[MACE-MPA-0 (machine-learned potential)] CoNi8CuSn2 [P3m1, no. 156] (remark: without LO-TO splitting): highest Γ-point phonon frequency = 235 cm⁻¹
[DFT (r2SCAN)] RbNaPo [P4/nmm, no. 129]: enthalpy of formation = -1.09 eV per atom
[DFT (PBEsol)] TaCr2C [Cmmm, no. 65]: calculated energy gap = 0.00 eV
[DFT (r2SCAN)] AgAlSe2 [Ama2, no. 40], using the AgGaSe2 cell parameters (remark: doubtful: the gap is so narrow that the bands may be crossed or inverted): calculated energy gap = 0.07 eV; vs expt.: unstrained AgAlSe2 (I-42d): band gap 2.55 eV
[DFT (PBEsol)] RbCdCl2Br [P4/mmm, no. 123], uniaxially strained by -1% along [001]: volume = 28.9 Å³ per atom
[DFT (LDA)] Ca2Co2CuO5 [Amm2, no. 38], ε_biax = +2% in the (001) plane (remark: doubtful: the result may owe much to the strain of another method's geometry): magnetization M = 0.42 Bohr magnetons per atom
[DFT (r2SCAN)] Ge4SSeTe2 [R3m, no. 160], R3m atomic arrangement with 30% mixed pairs: electron band mass = 0.25 mₑ
[hybrid DFT (HSE06)] LaCr7O12 [Im-3]: magnetization M = 1.05 Bohr magnetons per atom
[DFT (PBEsol)] AlAs (remark: without LO-TO splitting): highest Γ-point phonon frequency = 353 cm⁻¹; vs expt.: highest zone-centre phonon 363 cm⁻¹ (zinc blende, Raman)
[HSE12s] Fe6GaIn [P4/mmm, no. 123], using the Fe6GaAl cell parameters: magnetization M = 2.21 Bohr magnetons per atom
[DFT (PBEsol)] V4TiSSe9 [P3m1, no. 156]: magnetization M = 0.22 Bohr magnetons per atom
[HISS] C6H10Cl4N4Pt [P-1, no. 2], 2 GPa: calculated energy gap = 4.71 eV
[rVV10] C14H4S12 [P-1, no. 2], 4 GPa: lowest zone-centre optic mode frequency (negative when imaginary) = 65.41 cm⁻¹
[DFT (r2SCAN)] Ir3B2 [Imma], -1% uniaxial strain along [001]: lattice parameter a = 2.850 Å, b = 5.733 Å, cell length c = 14.37 Å, crystallographic density Dx = 16.93 g/cc, mean nearest-neighbour (NN) spacing = 2.111 Å, min. Ir–1NN distance = 2.062 Å
[MS2] Cs4CrSe4 [I-42m]: magnetization M = 0.22 Bohr magnetons per atom
[optB88-vdW] CaCu2O3 [Pmmn, no. 59], uniaxially strained by +3% along [100]: volume = 12.7 Å³ per atom